PtRu2O6 in P-3m1 by r²SCAN → V$_{zz}$(Ru) 15.3 ×10²¹ V/m², electric field gradient asymmetry η at the ruthenium nucleus 0.38, Ru NQCC (absolute value) 171 MHz, highest ν$_{NQR}$(Ru) 49.9 MHz
MgNiFe4O8 in R3m, No. 160 by r²SCAN+U → net spin moment 0.86 Bohr magnetons per atom; vs experimental value: MgNiFe4O8 (alloy, Fd-3m): saturation moment per atom 0.2132 μB (nanostructure, 5 K, SQUID saturation magnetization)